Calculated properties

1. Ni3Sn-type LaAl3 (space group P63/mmc): r2SCAN0 formation enthalpy -0.56 eV/atom; vs measured: formation enthalpy -176 kJ/mol (powder, direct calorimetry)
2. CaMg2 (space group P63/mmc): r²SCAN formation enthalpy -0.13 eV/atom; vs measured: formation enthalpy -40.2 kJ/mol (Laves phase, 298 K, Sn solution calorimetry)
3. CrB (space group Cmcm): PBE0 formation enthalpy -0.09 eV/atom; vs measured: formation enthalpy -75.31 kJ/mol, or -0.3903 eV/atom (298 K)
4. malayaite (CaSnSiO₅): r2SCANh formation enthalpy -2.77 eV/atom
5. rubidium tetrachloroaurate (space group #15): vdW-DF-cx formation enthalpy -1.07 eV/atom; vs measured: formation enthalpy -614 kJ/mol (isoperibol solution calorimetry)
6. NbS₂Cl₂ (space group #12): optB86b-vdW formation enthalpy -1.20 eV/atom
7. Mn2ZnAs2 (space group P-3m1): optB86b-vdW formation enthalpy 0.04 eV/atom
8. AuCd-type MoPt: HSE formation enthalpy -0.35 eV/atom
9. alpha-Ta2C (space group P-3m1): PET-OMat (a learned potential that was trained on PBE), at its own relaxed structure and not DFT's formation enthalpy -0.60 eV/atom; vs measured: formation enthalpy -48.5 kcal/mol (298 K)
10. monoclinic NaSbS2 (space group C2/c): revPBE+D3 formation enthalpy -0.79 eV/atom
11. NaMnF3 (space group Pnma): GGA-PBE formation enthalpy -2.50 eV/atom
12. zinc-blende AlP (space group F-43m): rev-vdW-DF2 formation enthalpy -0.67 eV/atom; vs measured: formation enthalpy -164.4 kJ/mol (zincblende, 298.15 K)
13. LBO (LiB3O5) (space group Pna21): PET-MAD (a learned potential that was trained on r2SCAN), at its own relaxed structure and not DFT's formation enthalpy -2.60 eV/atom; vs measured: formation enthalpy -1113.7 kcal/mol for Li2B6O10 (polycrystal, 298 K, solution calorimetry)
14. hexagonal MnPtGa: r2SCAN+rVV10, corrected for spin-orbit coupling formation enthalpy -0.64 eV/atom
15. Na2WO4 (space group Fd-3m): r2SCAN+rVV10 formation enthalpy -2.36 eV/atom; vs measured: formation enthalpy -1547 kJ/mol (cubic, 298 K)
16. barium chromate(V) (space group #166): GGA-PBE formation enthalpy -2.52 eV/atom
17. chalcopyrite silver gallium telluride: rev-vdW-DF2 formation enthalpy -0.22 eV/atom; vs measured: formation enthalpy -140.2 kJ/mol
18. calcite-type iron borate (space group #167): vdW-DF-cx formation enthalpy -1.87 eV/atom
19. transjordanite (dinickel phosphide): OFR2 formation enthalpy -0.46 eV/atom; vs measured: formation enthalpy -44 kcal/mol (298 K)
20. rock-salt ytterbium monosulfide: HSEsol formation enthalpy -2.35 eV/atom; vs measured: formation enthalpy -97.9 kcal/mol (298 K)
21. AlB2-type niobium diboride: PBE+D3 formation enthalpy -0.80 eV/atom; vs measured: formation enthalpy -251.2 kJ/mol (298 K)
22. SiI4 (space group Pa-3): r²SCAN formation enthalpy -0.42 eV/atom; vs measured: formation enthalpy -45.3 kcal/mol (298 K)
23. ferroelectric lithium niobate: RPBE formation enthalpy -2.42 eV/atom; vs measured: formation enthalpy -1365.2 kJ/mol (hexagonal, 298 K)
24. C14 NbMn₂: GGA-PBEsol formation enthalpy -0.14 eV/atom; vs measured: formation enthalpy -45.2 kJ/mol (at 298 K, by drop calorimetry)